{"compound": "In2AsSb", "space_group": "#12", "method": "hybrid DFT (HSE06)", "theoretical energy band gap [eV]": 0.00, "measured": "InAs0.50Sb0.50 (alloy, zinc blende, F-43m): band gap 0.11 eV (film, 5 K, magneto-infrared transmission)"}
{"compound": "CdZnO2(100) slab", "space_group": "#33", "system": "slab thickness = 14.7 Å", "method": "vdW-DF-cx", "ionization potential (IP) [eV]": 5.48}
{"compound": "CoTeBr", "space_group": "#8", "system": "neutral bromine vacancy defect (v_{Br}), periodic cell with 36 atoms", "method": "r2SCAN+rVV10", "average outward movement of the atoms coordinating the defect site [Å]": 0.092, "greatest distance moved by any host atom [Å]": 0.100}
{"compound": "Ta2Nb4MoW5", "space_group": "Cm", "method": "DFT-PBEsol", "electronic DOS in a window of about ±0.4 eV centered on the Fermi energy [states/eV per atom]": 0.706, "mixing energy relative to TaNb2Mo3 and TaNb2W3 in the P2/m structure [meV per atom]": -0.686}
{"compound": "Ti2Ni3(001) slab", "space_group": "#63", "system": "slab thickness = 4.3 Å", "method": "MACE-MPA-0 (machine-learned potential)", "γ_surf [J/m2]": 1.58}
{"compound": "Heusler HfNi2Ga(110) slab", "system": "slab thickness = 6.4 Å", "method": "DFT-PBEsol", "electronic DOS in a window of about ±0.2 eV centered on the Fermi energy [states/eV per atom]": 0.523}
{"compound": "Mg2Cd2Se3Te", "space_group": "#160", "method": "DFT-PBEsol", "theoretical lowest direct band-gap energy E_dir [eV]": 0.524}
{"compound": "FeIr2Rh(110) slab", "space_group": "#25", "system": "slab thickness = 8.7 Å", "method": "hybrid DFT (HSE06)", "remark": "not the ground state; doubtful", "E_vac − EF [eV]": 5.15}
{"compound": "NbWMoS6", "space_group": "#156", "method": "rVV10", "electronic DOS in a window of about ±0.4 eV centered on the Fermi energy [states/eV per atom]": 0.269}
{"compound": "cubic SRO", "space_group": "#221", "method": "WC", "theoretical energy band gap [eV]": 0.00, "measured": "SrRuO3 (Pnma): band gap 0 eV (a metal, no gap)"}
{"compound": "SrPdZnGe2", "space_group": "#119", "system": "platinum replacing palladium (Pt_{Pd}), 1 of 5 replaced", "method": "WC", "remark": "doubtful: it includes the strain energy of another functional's geometry", "ΔE_sub [eV]": -0.01}
{"compound": "Sc3InO", "space_group": "#166", "system": "sulfur replacing oxygen (S_{O}), 1 of 7 replaced", "method": "optPBE-vdW", "electronic DOS in a window of about ±0.4 eV centered on the Fermi energy [states/eV per atom]": 0.740}
{"compound": "Mg4La2PtAg(110) slab", "space_group": "#38", "system": "slab thickness = 5.8 Å", "method": "SCAN+rVV10", "E_vac − EF [eV]": 3.51}
{"compound": "Ti3In", "space_group": "Pm-3m", "method": "r2SCAN+SOC", "enthalpy of formation [eV atom⁻¹]": -0.18}
{"compound": "YZrGe(100) slab", "space_group": "#129", "system": "slab thickness = 8.3 Å", "method": "DFT (r2SCAN)", "mean NN distance [Å]": 2.864, "film thickness t from the outermost nuclear positions [Å]": 6.329, "shortest nearest-neighbor distance [Å]": 2.802}
{"compound": "CsKSnF6", "space_group": "#156", "method": "r2SCANh", "remark": "doubtful: it includes the strain energy of another functional's geometry", "mixing energy relative to K2SnF6 and Cs2SnF6 in the P-3m1 structure [meV per atom]": 19.07}
{"compound": "Zr6C3O2", "space_group": "#12", "method": "HSE12s", "theoretical energy band gap [eV]": 0.00}
{"compound": "Re3Ru", "space_group": "Imm2", "system": "(100) surface, 5.5 Å film", "method": "DFT (r2SCAN)", "mean NN distance [Å]": 2.527, "film thickness t from the outermost nuclear positions [Å]": 3.915, "shortest nearest-neighbor distance [Å]": 2.502}
{"compound": "WCo5Pt6", "space_group": "Cmmm", "system": "(010) surface, 11.3 Å film", "method": "hybrid DFT (HSE06)", "E_vac − EF [eV]": 4.59}
{"compound": "Ca2N2I(010) slab", "space_group": "#15", "system": "slab thickness = 8.1 Å", "method": "PET-OMat-S (machine-learned potential)", "γ_surf [J/m2]": 0.46}
{"compound": "Hf6RuIn2", "space_group": "#189", "method": "DFT-PBEsol", "electronic DOS in a window of about ±0.4 eV centered on the Fermi energy [states/eV per atom]": 1.011}
{"compound": "KIrS2", "space_group": "R-3m", "system": "(11-20) surface, 9.3 Å film", "method": "mBEEF", "E_vac − E_CBM [eV]": 3.15}
{"compound": "MgGa3(111) slab", "space_group": "#221", "system": "slab thickness = 9.5 Å", "method": "r2SCAN+SOC", "theoretical energy band gap [eV]": 0.00}
{"compound": "InAl2As3(010) slab", "space_group": "#9", "system": "slab thickness = 18.5 Å", "method": "DFT (r2SCAN)", "theoretical lowest direct band-gap energy E_dir [eV]": 1.769}
{"compound": "Ca3Ga2Ge4(010) slab", "space_group": "#12", "system": "slab thickness = 8.2 Å", "method": "hybrid DFT (HSE06)", "remark": "doubtful: the cells may differ in a second way, such as a distortion that only some of them made, so their differences needn't come from the stated change", "electronic DOS in a window of about ±0.2 eV centered on the Fermi energy [states/eV per atom]": 0.193}
{"compound": "β-gallium(II) telluride", "system": "iridium replacing tellurium (Ir_{Te}), 1 of 16 replaced", "method": "DFT (LDA)", "remark": "doubtful: it includes the strain energy of another functional's geometry", "ΔE_sub [eV]": 2.86}
{"compound": "CaGeO3 perovskite", "space_group": "Pnma", "method": "HISS", "theoretical largest gap near EF [eV]": 5.083, "theoretical energy of the lowest unoccupied state relative to the highest occupied state [eV]": 5.083}
{"compound": "HfPtSe2Te2", "space_group": "#164", "system": "neutral selenium-on-hafnium antisite defect (Se_{Hf}), pure-element reservoirs, 24-atom supercell", "method": "MACE-MPA-0 (machine-learned potential)", "remark": "doubtful: it includes the strain energy of another functional's geometry", "formation enthalpy [eV]": 3.45}
{"compound": "TaPt4Se7Te3", "space_group": "#156", "method": "BEEF-vdW", "electronic DOS in a window of about ±0.4 eV centered on the Fermi energy [states/eV per atom]": 0.353}
{"compound": "Ba2CuTeO6", "space_group": "#139", "system": "neutral native oxygen interstitial (O_{i}), pure-element reservoirs, 30-atom supercell", "method": "MACE-MPA-0 (machine-learned potential)", "formation enthalpy [eV]": 0.88}
{"compound": "SrRuGa", "space_group": "#129", "method": "MACE-MPA-0 (machine-learned potential)", "VRH shear modulus G [GPa]": 20.39, "Young's modulus E in the Hill approximation [GPa]": 47.74, "elastic stiffness coefficient c11 [GPa]": 91.19, "elastic stiffness coefficient c12 [GPa]": 21.19, "elastic stiffness coefficient c13 [GPa]": 13.27, "elastic stiffness coefficient c33 [GPa]": 15.83}
{"compound": "CaPd6Cu6", "space_group": "#12", "system": "neutral copper-on-palladium antisite defect (Cu_{Pd}) (site 3 of 3), pure-element reservoirs, 26-atom supercell", "method": "SevenNet-l3i5 (machine-learned potential)", "formation enthalpy [eV]": 0.31}